At the PBEsol level, chalcopyrite NaPN$_{2}$ [I$\bar{4}$2d, No. 122] shows a stiffness matrix element C33 of 162.3 GPa, a stiffness matrix element C44 of 117.1 GPa, a Poisson's ratio ν$_{H}$ in the Hill approximation of 0.236, a longitudinal sound velocity v$_{l}$ (polycrystalline) of 8.881 km s⁻¹, a speed of sound (shear waves, polycrystal) of 5.219 km s⁻¹ and a θ$_{D}$^el of 779.0 K.
According to HSE06, Li2SnGeSeS3 [Cm] has a volume of 22.6 Å3/atom.
According to PBEsol, Mg2Cd2Hg2TeS5 [C2] (-3% uniaxial strain along [010]) (remark: without LO-TO splitting) has a highest optical phonon frequency at Γ of 336 1/cm.
According to HSE06, tetragonal ScAuAg [I4mm, No. 107] has a stiffness matrix element C13 of 74.57 GPa, a stiffness matrix element C33 of 200.8 GPa, a stiffness matrix element C44 of 57.09 GPa and a Poisson's ratio ν$_{H}$ in the Hill approximation of 0.302.
At the r²SCAN+D3(BJ) level, TeO2 [Aea2] (remark: without LO-TO splitting) shows a highest optical phonon frequency at Γ of 642 1/cm. In experiments on TeO2 (alpha-TeO2 tetragonal, P41212), the highest zone-centre phonon is 784 cm⁻¹ (single crystal, polarized Raman).
According to PBEsol, rhombohedral SrMgPdZn [R3m, No. 160] has a stiffness matrix element C13 of 18.24 GPa, a stiffness matrix element C33 of 57.47 GPa, a stiffness matrix element C44 of 13.94 GPa, a direction-averaged Drude plasma frequency of 5.359 eV, a basal-plane Drude plasma energy ħω_p of 5.971 eV and a ħω_p,c of 3.853 eV.
According to PBEsol+DMFT, orthorhombic NiSi [Pnma, No. 62] (uniaxial strain ∥ [100]: +2%) has a largest paramagnetic-state d-shell local moment at long times of 0.011 Bohr magnetons, a maximum equal-time d-shell moment of 0.974 Bohr magnetons and a quasiparticle mass enhancement of 1.108.
According to PBEsol, monoclinic LaAs$_{2}$ [P2$_{1}$/m, No. 11] (remark: doubtful) has a D(E) averaged from about 0.2 eV below to about 0.2 eV above E$_{F}$ of 0.433 states/eV per atom.